First-principles data

Crystal  Space group  Case  experimental value  Method  Remark  Volume [Å³/atom]
trigonal Sn$_{2}$Ge$_{5}$Si  P3m1, no. 156  -  -  GFN1-xTB (tight binding)  -  26
tetragonal MgAlCH  P4/mmm, no. 123  uniaxial [110] strain of -0.75%  -  PBE+D3  -  10
Tl2Ga2Se3Te  P3m1  -2.4% uniaxial strain along [11-20]  -  PET-MAD-S 1.6+D3(BJ) (machine-learned potential)  -  28
rhombohedral ZnMnSSe  R3m, no. 160  -  -  PET-OMat-S (machine-learned potential)  not the ground state  18
monoclinic PtPdNi$_{2}$Ge$_{4}$  Pm, no. 6  -  -  DFT (PBEsol)  -  15
trigonal Au$_{2}$Ga$_{2}$Se$_{3}$Te  P3m1, no. 156  -  -  PBE+D3(BJ)  -  24
monoclinic Sb$_{2}$S$_{3}$  C2/m, no. 12  -  Sb2S3 (Pnma): volume 24.16 Å³/atom (diffraction)  PET-OMat-S+D3(BJ) (machine-learned potential)  -  24
AgCu2Sn  P4/mmm  -  -  DFT (PBE)  -  16
HfSiC2  P63mc  -  -  DFT (PBEsol)  -  13
beta-GaN  -  -  GaN (P63mc): volume 11.52 Å³/atom (diffraction)  DFT-LDA  -  11
monoclinic WCrP$_{4}$  Cm, no. 8  -  -  DFT (PBE)  -  14
orthorhombic Sn$_{6}$S$_{5}$Se  Amm2, no. 38  P = 1 GPa  -  DFT (PBEsol)  -  23
rhombohedral GaAlP$_{2}$  R3m, no. 160  -  -  PET-OMAD-S (machine-learned potential)  -  20
Sr2RuSnO6  I4/m, #87  -  -  DFT (PBE)  -  13
MgSnSi2O7  C2  -  -  DFT (PBE)  -  12
tetragonal Ti$_{3}$Al$_{5}$  P4/mmm, no. 123  -  -  DFT (PBE)  -  16
orthorhombic Mo$_{2}$VN$_{3}$  Cmc2$_{1}$, no. 36  -  -  r2SCAN meta-GGA  -  10
SnGeSi2O8  Pmmm  -  -  rigid-ion Morse (force field)  -  9
WMoO6  P4/n  -  -  TPSS  -  14
monoclinic Pb$_{3}$Se$_{2}$Te  C2/c, no. 15  (100)-plane biaxial strain: -1.6%  -  MACE-MPA-0 (machine-learned potential)  -  32
orthorhombic AuAg$_{2}$Ga$_{2}$  Aea2, no. 41  -  -  DFT (PBEsol)  -  18
trigonal V$_{2}$NbC$_{3}$  P$\bar{3}$m1, no. 164  -  -  DFT (PBE)  -  10
hexagonal Ba$_{3}$SrNb$_{2}$O$_{9}$  P6$_{3}$/mmc, no. 194  -  volume 16.33 Å³/atom (diffraction)  PET-OMat-S+D3(BJ) (machine-learned potential)  -  17
juangodoyite (Na$_{2}$CuC$_{2}$O$_{6}$)  -  -  volume 11.52 Å³/atom (120 K, diffraction)  SevenNet-0 (machine-learned potential)  -  12
tetragonal CoCuAl$_{2}$  P4/mmm, no. 123  -  -  DFT (PBEsol)  -  12
ε-Ti$_{2}$N  -  uniaxial [100] strain of +1.5%  unstrained Ti2N (P42/mnm): volume 12.37 Å³/atom (diffraction)  GFN1-xTB (tight binding)  -  12
monoclinic AlGaAs$_{2}$  Cm, no. 8  -  -  MACE-MPA-0 (machine-learned potential)  -  24
tetragonal ZrSe$_{2}$  P4$_{2}$/nmc, no. 137  -  -  PW91  -  24
monoclinic Mg$_{3}$Hg$_{3}$Zn$_{2}$S$_{8}$  C2/m, no. 12  -  -  r2SCAN meta-GGA  -  21
tetragonal SrCaHf$_{2}$O$_{6}$  P4/mmm, no. 123  -  -  DFT-LDA  -  13
monoclinic LaScSi$_{2}$O$_{7}$  C2, no. 5  -  -  r2SCAN meta-GGA  -  13
tetragonal Mg$_{6}$HgSn  P4/mmm, no. 123  -  -  SevenNet-0 (machine-learned potential)  -  22